crystal, space group, system, measured, theory, remark, calculated band gap [eV]
Rb₂PdH₄ (100) surface, I4/mmm, d_slab = 9.0 Å, -, HSE06, -, 3.7
Y3Sc7, C2/m, "(110) surface, 9.0 Å film", -, HSE06, -, 0.0
Pb₆S₂SeTe₃ (010) surface, C2/m, d_slab = 19.7 Å, -, HISS, -, 1.0
Tl₂CdTiO₄, I-4, -, -, PBEsol, -, 2.0
BaSeS, Cmcm, "sheet, 1 layer", -, HSEsol, -, 2.2
PtPdV₆Si₃Ge, Pm, -, -, HISS, -, 0.0
Rh₈Cu (110) surface, I4/mmm, d_slab = 22.6 Å, -, BEEF-vdW, -, 0.0
La₂PtPd, R-3m, -, -, HSE06, -, 0.0
MoCu (110) surface, P4/mmm, d_slab = 3.6 Å, -, MS1, -, 0.0
AlGa3Te2Se2, P1, -, -, B3LYP, -, 1.7
SiS₂ (100) surface, Pna2₁, d_slab = 11.7 Å, -, PBEsol, -, 1.4
Y₆Rh₅Ga (001) surface, Immm, d_slab = 7.2 Å, -, HISS, -, 0.0
KFeAgF₆ (100) surface, C2, d_slab = 11.8 Å, -, PBEsol, "doubtful: the cells may be in different spin or electronic states, so their differences needn't come from the stated change", 0.4
ZrTiPd, P4/nmm, "(100) surface, 7.9 Å film", -, BEEF-vdW, -, 0.0
Tl₂Pb₂Se₃ (110) surface, C2/m, d_slab = 12.4 Å, -, HISS, -, 1.6
Cd2OSe, I-42d, -, -, r2SCAN, -, 0.3
TiAlNb₂C₄ (010) surface, C2/m, d_slab = 7.7 Å, -, HSE12s, -, 0.0
Mg5Se4Te, I-4m2, -, -, r²SCAN+D3(BJ), -, 2.5
HoAsO4, I41/amd, -, -, HSEsol, "doubtful: the run may have ended in a false, metastable or unconverged electronic or spin state", 0.0
Zr₂GaC, R3m, -, -, HSE06, -, 0.0
Fe₂PtNi, I-4m2, -, -, HSE06, -, 0.0
YScPt, P-62m, -, -, PBEsol, -, 0.0
SnO₂, P4₂/nmc, -, "SnO2 (rutile, P42/mnm): band gap = 3.8 eV (powder, UV-vis-NIR diffuse reflectance)", HSE06, -, 2.7
ordered Sn₀.₂₅Ge₀.₇₅ (010) surface, Imm2, 13.7 Å film with H-terminated surfaces, -, HSE06, doubtful, 0.2